DFT results

Formula; Symmetry; Theory; Result; experiment
La2Zr2O7; Fd-3m; DFT-HSE06; "calculated smallest direct gap 5.60 eV; calculated SOC-corrected band gap 5.58 eV"; -
ordered Mg₀.₅Hg₀.₅Te; I4̄2d; DFT-HSE06; calculated smallest direct gap 1.63 eV; -
gamma-Ca₂O₄Si; -; DFT-HSE06; calculated smallest direct gap 6.06 eV; -
Ag2ZnSnTe4; I-4; DFT-HSE06; calculated smallest direct gap 0.88 eV; -
CoOF; P21; r²SCAN+U; calculated smallest direct gap 1.03 eV; -
Ge₃LiSbTe₅; Cm; DFT-HSE06; calculated smallest direct gap 0.95 eV; -
orthorhombic perovskite CaHfO₃; -; DFT-HSE06; calculated smallest direct gap 6.15 eV; -
CaO₆SnTi₂; Pmc2₁; DFT-r2SCAN; calculated smallest direct gap 1.88 eV; -
AlCaO₄Y; I4mm; DFT-HSE06; calculated smallest direct gap 5.75 eV; -
MnO₃Si; C2/c; DFT-HSE06; "calculated smallest direct gap 4.21 eV; calculated density 3.70 g cm⁻³; signed distance to the hull of all other phases (positive above) 6 meV atom⁻¹"; MnO3Si (rhodonite, P-1): density 3.726 g/cm³
ordered Mg₀.₂₅Zn₀.₇₅O; I4/mmm; DFT-HSE06; calculated smallest direct gap 4.34 eV; Mg0.25Zn0.75O (alloy, wurtzite, P63mc): band gap 3.8 eV (film, 300 K, optical absorption)
MgZn2O3; Imm2; DFT-HSE06; calculated smallest direct gap 3.23 eV; MgZn2O3 (alloy, P63mc): band gap 3.99 eV (film, optical transmission)
RbAg2Br3; Cmcm; DFT-HSE06; "calculated smallest direct gap 3.18 eV; calculated SOC-corrected band gap 3.11 eV"; -
Be₂CdSe₃; Fdd2; DFT-HSE06; "calculated smallest direct gap 3.34 eV; calculated SOC-corrected band gap 3.23 eV"; -
AgHg2AlS4; I-42m; DFT-HSE06; "calculated smallest direct gap 1.57 eV; calculated SOC-corrected band gap 1.54 eV"; -
ordered Mg₀.₅Hg₀.₅Se₀.₅S₀.₅; R3m; DFT-HSE06; "calculated smallest direct gap 1.24 eV; calculated SOC-corrected band gap 1.12 eV"; -